Simulation summary

crystal & symmetry & system & expt. & method & remark & result \\
\hline
cubic InN & - & -2% biaxial strain parallel to (001) & unstrained InN (P63mc): volume 15.39 Å³/atom (diffraction) & PBE+D3(BJ) & - & average volume per atom 15.8 Å3/atom \\
tetragonal SiO$_{2}$ & I4/mmm, no. 139 & +1.5% equibiaxial strain in (001), other strain components zero & SiO2 (amorphous): electron mass 0.5 m_e (film, tunnelling effective mass, thermally grown thin oxide, Fowler-Nordheim tunnelling) & r2SCAN & - & conduction-band effective mass 0.60 m₀ \\
monoclinic Nb$_{2}$TaN$_{3}$ & Cm, no. 8 & -1.5% biaxial strain parallel to (001) & - & PBE & - & average volume per atom 10.7 Å3/atom \\
rutile-type ZrO2 & P42/mnm & - & ZrO2 (monoclinic, P21/c): highest zone-centre phonon 757 cm⁻¹ (highest Raman-active mode, Raman spectroscopy) & PBEsol & without LO-TO splitting & highest optical phonon frequency at Γ 768 cm⁻¹ \\
Zr2TiC & P63/mmc & -0.8% biaxial strain in the (0001) plane & - & PBEsol & - & density of states within about 0.2 eV of the Fermi energy 0.625 states/eV per atom; strain energy per atom 2.185 meV/atom; average in-plane stress (σ$_{xx}$ + σ$_{yy}$)/2 (tensile > 0) -2.483 GPa \\
rhombohedral ordered Na$_{0.5}$Li$_{0.5}$NbO$_{3}$ & R3, no. 146 & uniaxial strain ∥ [0001]: -2.4% & - & PBEsol & - & conduction-band effective mass 1.23 m₀ \\
CdCl$_{2}$ & - & two-dimensional structure, uniaxial strain of +3% in the sheet plane, transverse to the shortest primitive vector & - & PBEsol & - & ionization energy 7.88 eV \\
hexagonal ordered Sr0.5Ca0.5O & P-6m2 & lattice fixed to that of BaCaO2 & - & PBEsol & - & calculated direct band gap 2.690 eV \\
orthorhombic Al$_{2}$RuN$_{3}$ & Pmmn, no. 59 & - & - & MACE-MPA-0 (machine-learned potential) & - & formation energy from the elements -0.55 eV/atom \\
orthorhombic Zr$_{2}$PbBaO$_{6}$ & Pmm2, no. 25 & uniaxial ε_[001] = +3%, ε$_{⊥}$ = 0 & - & LDA & - & d$_{max}$ from Ba to its first coordination shell 3.209 Å \\
orthorhombic ordered Mg$_{0.6}$Cd$_{0.4}$O & Immm, no. 71 & +3% equibiaxial strain in (001), other strain components zero & - & PBE0+D3(BJ) & doubtful: the step to a band edge, which was taken from another method's bands, may not hold here & calculated bandgap energy 3.38 eV \\
rhombohedral TaSSe & R3m, no. 160 & - & TaSSe (1T, P-3m1): band gap 0 eV (a metal, no gap) & RPBE & - & calculated bandgap energy 0.00 eV \\